Calculated properties

Pd$_2$Au$_3$In$_2$Sb$_3$ (P2/m, no. 10)
functional: PBEsol
volume: 21 Å^3/atom

TiNbN2 (P4/mmm), +1.6% biaxial strain in the (110) plane
functional: r2SCAN
volume: 10 Å^3/atom

Ag$_2$Ni$_3$Sn$_2$ (Cm, no. 8), under biaxial strain of -1.5% in the (010) plane
functional: MACE-MPA-0 (machine-learned potential)
volume: 17 Å^3/atom

cubic perovskite LaAlO$_3$, under biaxial strain of -1.5% in the (110) plane
functional: PBEsol
volume: 10 Å^3/atom
experiment: unstrained LaAlO3 (Pm-3m): volume = 11.11 Å³/atom (diffraction)

ScGeBi3Te7 (P3m1)
functional: rev-vdW-DF2
volume: 32 Å^3/atom

Mg$_2$Ni (C2/m, no. 12), under an applied pressure of 20 GPa
functional: EAM (force field)
volume: 18 Å^3/atom
experiment: Mg2Ni (P6222) at ambient pressure: volume = 17.25 Å³/atom (diffraction)

α-LiAlO$_2$
functional: PBE+D3
volume: 8 Å^3/atom
experiment: LiAlO2 (P41212): volume = 10.52 Å³/atom (diffraction)

Ta$_5$NbN$_6$ (Cm, no. 8)
functional: PBE
volume: 12 Å^3/atom